Formula & Space group & System & Functional & Remark & Result & observed \\
\hline
SnSi$_2$ & No. 141 & - & PBEsol0 & - & calculated energy band gap 1.20 eV & - \\
AuS$_2$Cl & No. 20 & cell parameters taken from AuS$_2$Br & HSE06+D3 & without LO-TO splitting & ω$_{max}$(Γ) 665 cm^-1 & - \\
thortveitite (scandium pyrosilicate) & No. 12 & - & TASK & - & calculated energy band gap 5.79 eV & - \\
BaPt$_2$As & No. 122 & at 0.5 GPa & DFT-r2SCAN & - & lattice constant a 5.214 Å; cell length c 16.16 Å; ρ 9.108 g cm⁻³; average nearest-neighbor distance 2.673 Å; d$_{min}$(As–first shell) 2.406 Å; longest As–neighbour distance in the first coordination sphere 2.406 Å & - \\
B$_4$PAsSb$_2$ & No. 25 & at 4 GPa & B3PW91 & - & calculated energy band gap 1.35 eV & - \\
Mg3HgZn4Te8 & P3m1 & - & vdW-DF3-opt1 & - & calculated energy band gap 0.51 eV & - \\
AgCuAl$_2$ & No. 186 & cell parameters taken from IrCuAl$_2$ & DFT-HSE06 & - & calculated energy band gap 0.00 eV & - \\
In3AlN2P2 & Amm2 & - & DFT-PBEsol & - & volume per atom 18.6 Å³ per atom & - \\
RbLiHfF$_6$ & No. 149 & - & PET-MAD-S 1.6 (machine-learned potential) & without LO-TO splitting & ω$_{max}$(Γ) 576 cm^-1 & - \\
YZrTe & P4/nmm & - & mBEEF & - & DOS near E$_F$ (about ±0.2 eV) 0.484 states/eV per atom & - \\
YSc$_2$Ga$_3$N$_6$ & No. 164 & cell parameters taken from YSc$_2$Al$_3$N$_6$ & RS-DDH & - & calculated lowest direct bandgap 1.534 eV & - \\
TaW$_2$Ti$_2$ & No. 139 & - & PBEsol+SOC & doubtful: it includes the strain energy of another functional's geometry & formation enthalpy 0.02 eV atom⁻¹ & - \\
arsenic & No. 12 & - & r2SCAN+D3(BJ) & - & DOS near E$_F$ (about ±0.4 eV) 0.102 states/eV per atom; maximum phonon frequency at Γ (simulation cell) 262.6 cm^-1 & - \\
SrCaCd & P4/nmm & - & DFT-HSE06 & - & calculated energy band gap 0.00 eV & - \\
TaSi & No. 109 & - & DFT-r2SCAN & - & volume per atom 16.9 Å³ per atom & - \\
La4N2Te3 & C2/c & - & DFT-PBEsol & doubtful & direction-averaged optical dielectric constant 9.108; directionally averaged long-wavelength refractive index 3.018 & - \\
tetragonal RbSrH2F & #123 & - & DFT (LDA) & - & Debye temperature from elastic constants 286.6 K & - \\
cubic niobium(IV) carbide & - & ε$_{biax}$ = +2% in the (110) plane, all other strains zero & DFT (LDA) & - & DOS near E$_F$ (about ±0.2 eV) 0.381 states/eV per atom; mean carrier speed at the Fermi energy 7.742 10⁵ m/s; Drude ħω_p (rms average over x, y and z) 7.221 eV; ⟨ρλ⟩ (orientational average) 7.422 10⁻¹⁶ Ω m²; strain-induced change in total energy 20.52 meV per atom; mean biaxial stress (tension positive) 14.31 GPa & - \\
GaAl$_2$BP$_4$ & No. 160 & (0001) plane strained biaxially by +2.4% & DFT-PBEsol & - & lowest optical phonon frequency at Γ (imaginary shown as negative) 74.75 cm^-1 & - \\
HgAl$_2$Te$_4$ & No. 82 & - & HSE06@PBE & - & calculated lowest direct bandgap 1.926 eV & - \\
Ti3Ge & I4/mmm & - & MS2 & doubtful: it includes the strain energy of another functional's geometry & formation enthalpy -0.43 eV atom⁻¹ & - \\
SiSn & No. 186 & - & GW (G₀W₀@PBE) & - & calculated energy band gap 0.59 eV & - \\
SrMg$_2$InSn & No. 42 & - & DFT-PBEsol & - & lattice constant a 6.581 Å; cell length b 6.589 Å; cell length c 12.58 Å; ρ 4.501 g cm⁻³; average nearest-neighbor distance 2.996 Å; average distance from Mg to its 4 nearest neighbors 2.907 Å & - \\
ZnMoO4 & P2/c & -3% biaxial strain in the (100) plane & DFT-PBEsol & - & volume per atom 10.5 Å³ per atom & unstrained ZnMoO4 (P-1): volume = 14.27 Å³/atom (diffraction) \\
NiPtF$_6$ & No. 148 & (10-10) plane strained biaxially by -0.75% & SevenNet-0 (machine-learned potential) & - & volume per atom 12.8 Å³ per atom & unstrained NiPtF6 (R-3): volume = 12.00 Å³/atom (diffraction) \\
Ni$_2$PtAg$_3$Bi$_6$ & No. 148 & - & DFT-PBEsol & - & polycrystalline P-wave velocity 3.221 km s⁻¹; shear sound speed (polycrystalline) 1.502 km s⁻¹; Debye temperature from elastic constants 178.1 K & - \\
Hf$_4$InPtN$_2$ & No. 187 & - & BEEF-vdW & - & formation enthalpy -1.08 eV atom⁻¹ & - \\
GaAl$_3$P$_2$Sb$_2$ & No. 160 & - & DFT-PBEsol & - & formation enthalpy -0.23 eV atom⁻¹ & - \\
GeSi$_8$C & No. 160 & cell parameters taken from SnSi$_8$C & PET-OMat-S (machine-learned potential) & without LO-TO splitting & ω$_{max}$(Γ) 689 cm^-1 & - \\
rutile niobium(IV) oxide & - & cell parameters taken from MoO$_2$ & DFT-HSE06 & - & lowest optical phonon frequency at Γ (imaginary shown as negative) 124.1 cm^-1 & - \\
BaAl$_2$Sn$_3$ & No. 191 & cell parameters taken from BaGa$_2$Sn$_3$ & HISS+SOC & doubtful: the k-mesh, or the interpolation on it, may be too coarse & DOS near E$_F$ (about ±0.2 eV) 0.330 states/eV per atom & - \\
PtZn3 & Pmm2 & - & DFT-HSE06 & without LO-TO splitting & ω$_{max}$(Γ) 214 cm^-1 & - \\